DFT results

CsTlBr3 in Pm-3m, uniaxial [110] strain of -3% by PBE+D4 => density of electronic states g(E) within roughly 0.2 eV on either side of the Fermi level 0.229 states/eV per atom, strain energy per atom 2.039 meV atom⁻¹, uniaxial tensile stress (negative in compression) -0.564 GPa
Ca2SbVO6 in I4/m by PBEsol => density of electronic states g(E) within roughly 0.2 eV on either side of the Fermi level 0.486 states/eV per atom, spin polarisation in the vicinity of the Fermi level 99.26 %, maximum atom-resolved spin moment 1.762 Bohr magnetons
rock-salt titanium carbide in Fm-3m by LDA => density of electronic states g(E) within roughly 0.2 eV on either side of the Fermi level 0.149 states/eV per atom, shear modulus (VRH average) 199.7 GPa, E_VRH 485.4 GPa, elastic stiffness c11 593.7 GPa, elastic stiffness c12 129.3 GPa, elastic stiffness c44 180.6 GPa [lab value: shear modulus = 186 GPa (single crystal, 298 K), Young's modulus = 470 GPa (fcc), C11 = 500 GPa, C12 = 113 GPa, C44 = 178.8 GPa]
ordered PbGe0.25Sn0.75 in P2, [001] axis strained by +2%, remaining dimensions unchanged by r2SCAN => density of electronic states g(E) within roughly 0.2 eV on either side of the Fermi level 0.162 states/eV per atom, strain energy per atom 2.092 meV atom⁻¹, uniaxial tensile stress (negative in compression) 1.023 GPa
VWSe2Te2 in P3m1, on the lattice of TaWSe2Te2 by PBE => density of electronic states g(E) within roughly 0.2 eV on either side of the Fermi level 0.167 states/eV per atom, spin polarisation in the vicinity of the Fermi level -50.57 %, maximum atom-resolved spin moment 1.188 Bohr magnetons
AlBNSb in Cm, [010] axis strained by -2.25%, remaining dimensions unchanged by PBEsol => density of electronic states g(E) within roughly 0.2 eV on either side of the Fermi level 0.303 states/eV per atom
PtNiGeSi in P21/m by r2SCAN => density of electronic states g(E) within roughly 0.2 eV on either side of the Fermi level 0.355 states/eV per atom
ordered Ge1.5Si0.5C in P3m1, at a pressure of 2 GPa by r2SCAN+rVV10 => density of electronic states g(E) within roughly 0.2 eV on either side of the Fermi level 0.272 states/eV per atom
HfPtSSe3 in P3m1, +3% shear deformation between [11-20] and [0001] by PBE+D3(BJ) => density of electronic states g(E) within roughly 0.2 eV on either side of the Fermi level 0.109 states/eV per atom, strain energy per atom 1.114 meV atom⁻¹, stress in shear 0.536 GPa
AlCu in P-6m2 by r2SCAN => density of electronic states g(E) within roughly 0.2 eV on either side of the Fermi level 0.214 states/eV per atom, average band velocity magnitude at E_F 8.692 10⁵ m/s
RuIr in P4/mmm by r2SCAN => density of electronic states g(E) within roughly 0.2 eV on either side of the Fermi level 0.891 states/eV per atom, average band velocity magnitude at E_F 7.106 10⁵ m/s
NiGeAs in F-43m by LDA => density of electronic states g(E) within roughly 0.2 eV on either side of the Fermi level 0.573 states/eV per atom, average band velocity magnitude at E_F 6.266 10⁵ m/s